Calculated properties

Calculations on Al<sub>5</sub>Ni<sub>2</sub>Ta (space group I4/mmm, #139) with HSE06 yield a ΔH<sub>f</sub> of -0.53 eV atom⁻¹.

Calculations on Se<sub>2</sub>TeZn<sub>3</sub> (space group I-4m2, #119) with LAK yield a ΔH<sub>f</sub> of -0.79 eV atom⁻¹.

With AM05, we obtain for ordered Mo<sub>0.5</sub>W<sub>0.5</sub>S<sub>3</sub> (space group P4mm, #99) (remark: doubtful: it includes the strain energy of another functional's geometry) a ΔH<sub>f</sub> of -0.05 eV atom⁻¹.

Calculations on CuNiPt<sub>10</sub> (space group P2/m, #10) with mBEEF (remark: doubtful: it includes the strain energy of another functional's geometry) yield a ΔH<sub>f</sub> of -0.02 eV atom⁻¹.

Calculations on C<sub>18</sub>H<sub>12</sub> (space group C2/c, #15) with r2SCAN+D3(BJ) yield a ΔH<sub>f</sub> of -0.05 eV atom⁻¹. Experiment gives C18H12 (C2/c) a formation enthalpy of 145 kJ/mol (298.15 K, combustion calorimetry).

Calculations on Pb<sub>5</sub>Se<sub>7</sub>Sn<sub>2</sub> (space group Immm, #71) with SOGGA (remark: doubtful: it includes the strain energy of another functional's geometry) yield a ΔH<sub>f</sub> of -0.48 eV atom⁻¹.

Calculations on C<sub>24</sub>H<sub>15</sub>NF<sub>6</sub>O<sub>8</sub>S<sub>8</sub> (space group P-1, #2) with rVV10 yield a ΔH<sub>f</sub> of -0.31 eV atom⁻¹.

With vdW-DF2, we obtain for CuPdV<sub>3</sub> (space group I4mm, #107) (remark: doubtful: it includes the strain energy of another functional's geometry) a ΔH<sub>f</sub> of -0.04 eV atom⁻¹.